Computed values

Compound  Symmetry  Theory  Remark  Result  experiment
TiGe2(010) [Fddd] on a Cu(111) [Fm-3m] substrate  -  r2SCAN+rVV10  -  ideal work of separation 2.63 J/m²; shortest interatomic distance across the interface 2.32 Å; interfacial contact potential -0.253 eV  -
P4/nmm Bi2OS2(001) on Fm-3m MnSe(100)  -  r2SCAN+rVV10  -  ideal work of separation 0.844 J/m²; shortest interatomic distance across the interface 2.68 Å; interfacial dipole -0.243 eV  -
P-3m1 BaMg2Sb2(0001) on I4/mmm Sm2O2Te(103), fit 2  -  r2SCAN+rVV10 with HSE06 band edges  4f levels left out  valence band step from Sm2O2Te to BaMg2Sb2 0.558 eV; conduction band step from Sm2O2Te to BaMg2Sb2 -0.301 eV  -
C2/m Gd3BiO3(100) on P-4m2 InGaAs2(100) [zincblende (110)]  -  r2SCAN+rVV10  -  ideal work of separation 1.21 J/m²; shortest interatomic distance across the interface 2.25 Å; interfacial dipole -1.14 eV  -
BeF2(10-11) [P3121] on a GaAs(110) [F-43m] substrate  -  r2SCAN+rVV10  -  ideal work of separation 0.316 J/m²; shortest interatomic distance across the interface 2.15 Å; interfacial dipole 0.316 eV  -
vertical Bi2Te3/WSe2 heterostructure of monolayers  -  HSE06 with r2SCAN's spin-orbit shift  -  calculated energy gap of WSe2 1.72 eV  -
SrMg2As2(10-11) [P-3m1] on a SrHBr(001) [P4/nmm] substrate  -  r2SCAN+rVV10  -  ideal work of separation 0.388 J/m²; shortest interatomic distance across the interface 2.75 Å; interfacial dipole 0.215 eV  -
Pt3Sn(111) in contact with MgO(110)  -  r2SCAN+rVV10 with HSE06 band edges  -  n-type Schottky barrier height 3.42 eV  -
vertical WSeS/ZrSe2 heterostructure of monolayers  -  r2SCAN+rVV10 with HSE06 band edges  this method failed a lab check: barrier for holes  valence band step from WSeS to ZrSe2 -0.0654 eV  -
calcite (calcium carbonate)  -  r2SCAN+rVV10  -  average volume per atom 12 Å³/atom  volume 12.24 Å³/atom (diffraction)
CoAl(110) [Pm-3m] on a TbAs(100) [Fm-3m] substrate  -  r2SCAN+rVV10  -  ideal work of separation 1.99 J/m²; shortest interatomic distance across the interface 2.41 Å; interfacial contact potential 1.03 eV  -
RuSi(100) [P213]/SiO2(01-11) [P3221], lattice match 3  -  r2SCAN+rVV10 with HSE06 band edges  -  valence band step from SiO2 to RuSi 3.83 eV; conduction band step from SiO2 to RuSi -3.34 eV  -
CuAu-ordered AlAs2Ga  -  r2SCAN  -  calculated density 4.48 g cm⁻³; energy relative to the most stable decomposition products 4 meV per atom; E_coh 3.58 eV/atom  -
KPrS2(10-14) [R-3m]/GeS(100) [Pnma], lattice match 2  -  r2SCAN+rVV10 with HSE06 band edges  4f levels left out  valence band step from GeS to KPrS2 -1.12 eV; conduction band step from GeS to KPrS2 0.266 eV  -
SrGa2Te4(010) [Cccm] on a Ca3GeO(110) [Imma] substrate  -  r2SCAN+rVV10  -  ideal work of separation 1.38 J/m²; shortest interatomic distance across the interface 2.98 Å; interfacial dipole 0.250 eV  -
two-layer TaTe4Cl  -  r2SCAN+rVV10  -  interfacial normal stiffness 48.7 GPa/nm; shear stiffness 15.5 GPa/nm; interlayer gap between outermost atomic planes 2.05 Å  -
CrGe2  I4/mmm  PBEsol  -  compression modulus 163 GPa  -
WSe2(0001) [P63/mmc]/SrMg2Sb2(10-11) [P-3m1], lattice match 2  -  r2SCAN+rVV10 with HSE06 band edges  -  valence band step from SrMg2Sb2 to WSe2 -1.14 eV; conduction band step from SrMg2Sb2 to WSe2 -1.02 eV  -
CuZn(110) on SrHfO3(001) (orthorhombic perovskite structure)  -  r2SCAN+rVV10  -  equilibrium interfacial distance d0 2.19 Å  -
4H-SiC channel with an a-Nb2Zr2O9 dielectric  -  dielectric-dependent PBE0  a learned potential made the glass  calculated band gap of the dielectric 5.34 eV  -
Al(100) [Fm-3m] on a BaO2(001) [I4/mmm] substrate  -  r2SCAN+rVV10  this method failed a lab check: work of separation  ideal work of separation 5.20 J/m²  -
LiNi4Zn8  I4/mmm  r2SCAN  -  shear modulus μ 52 GPa; Young's modulus E 134 GPa  -
NiB(010) [Cmcm] on a BaSnF6(11-20) [R-3] substrate  -  r2SCAN+rVV10  -  shortest interatomic distance across the interface 2.24 Å; interfacial dipole 0.326 eV  -
FeAs2(010) [Pnnm] on a LaYO3(110) [Pnma] substrate, lattice match 2  -  r2SCAN+rVV10  -  ideal work of separation 0.909 J/m²; shortest interatomic distance across the interface 1.83 Å; interfacial dipole 3.49 eV  -